| formula | symmetry | system | method | remark | result | measured |
|---|---|---|---|---|---|---|
| cubic SrRuO3 | Pm-3m | at 2.5 GPa | DFT-PBE | - | electronic DOS in a window of about ±0.2 eV centered on the Fermi energy 0.530 states/eV per atom; spin polarization ratio near the Fermi energy 3.57 %; maximum spin magnetic moment on a single atom 0.931 Bohr magnetons | SrRuO3 (Pnma): ordered moment = 1.4 μB (for Ru, at a low temperature, by neutron diffraction, on a powder) |
| Al4Se3S | P3m1 | on the lattice of Ga4Se3S | PBE+D3(BJ) | - | calculated band gap 0.95 eV | - |
| Mn3PtNi2Sb3 | P3m1 | - | SevenNet-0 (machine-learned potential) | - | G_VRH 22.19 GPa; modulus of elasticity (Hill average) 62.13 GPa; single-crystal elastic constant C11 133.8 GPa; single-crystal elastic constant C12 90.05 GPa; single-crystal elastic constant C13 87.47 GPa; single-crystal elastic constant C33 135.4 GPa | - |
| RbO4Cl | Cmcm | - | DFT-PBEsol | - | D_calc 2.590 g/cm^3; average nearest-neighbor distance ⟨d_NN⟩ 1.700 Å; cell parameter a 7.996 Å; unit-cell parameter b 7.257 Å; cell parameter along the c axis 8.172 Å; average distance from the Rb site to its 8 nearest neighbors 2.970 Å | RbO4Cl (orthorhombic, Pnma): density = 3.014 g/cm³ (single crystal) |
| Li2Pt | P6/mmm | - | DFT (LDA) | - | single-crystal elastic constant C33 276.5 GPa; single-crystal elastic constant C44 20.18 GPa; isotropic Poisson ratio (VRH) 0.310; v_L (polycrystal) 3.727 km/s; speed of sound (shear waves, polycrystal) 1.954 km/s; θ_D from elastic constants 277.8 K | - |
| calcite-type NaNO3 | - | under biaxial strain of +1.5% in the (0001) plane, other dimensions fixed | PET-OMAD-S (machine-learned potential) | - | ΔE vs. the undeformed cell 1.310 meV atom⁻¹; mean in-plane stress σ_∥ (positive = tensile) 1.074 GPa | - |
| Ti2NbN3 | Immm | -1% biaxial strain in the (100) plane | PET-MAD-S 1.6 (machine-learned potential) | - | volume per atom 9.8 Å³/atom | - |
| GdAlO3 | R-3c | +1% uniaxial strain parallel to [1-100] | rigid-ion Morse (force field) | doubtful: the cells may differ in a second way, such as a distortion that only some of them made, so their differences needn't come from the stated change | ΔE vs. the undeformed cell -2.376 meV atom⁻¹; axial stress under uniaxial loading (tensile positive) 1.346 GPa | - |
| AgAsO3 | R3m | - | DFT-PBE | - | calculated band gap 0.63 eV | - |
| TiPtSiGe | Pmc2_1 | - | DFT-PBEsol | doubtful: it relaxed to a cell whose proportions differ from the given one's by over 8% | electronic DOS in a window of about ±0.2 eV centered on the Fermi energy 0.623 states/eV per atom | - |
| CuZn5O6 | P3m1 | +0.75% shear strain between [11-20] and [0001] | DFT-PBEsol | - | magnetic moment per atom 0.03 μB/atom | - |
| MgZnO2 | P-4m2 | - | DFT (LDA) | - | volume per atom 11.5 Å³/atom | - |
| β-SiBr4 | - | +1.5% uniaxial strain parallel to [001] | r2SCAN+D3(BJ) | - | calculated E_g (direct) 4.753 eV | - |
| BaCu2Se2 | I4/mmm | - | DFT-r2SCAN | - | calculated band gap 0.62 eV | BaCu2Se2 (Pnma): optical gap = 1.8 eV (roughly, at room temperature, by optical transmission and diffuse reflectance, on a polycrystal) |
| TiSnSe4 | P2/m | - | r2SCAN+D3(BJ) | - | cell parameter a 6.027 Å; unit-cell parameter b 3.681 Å; cell parameter along the c axis 6.552 Å; D_calc 5.513 g/cm^3; average nearest-neighbor distance ⟨d_NN⟩ 2.600 Å; angle β between the conventional lattice vectors a and c 90.85 deg | - |
| SrCaTi2O6 | I-42m | at 2 GPa | PET-MAD-S 1.6+D3(BJ) (machine-learned potential) | - | volume per atom 11.3 Å³/atom | - |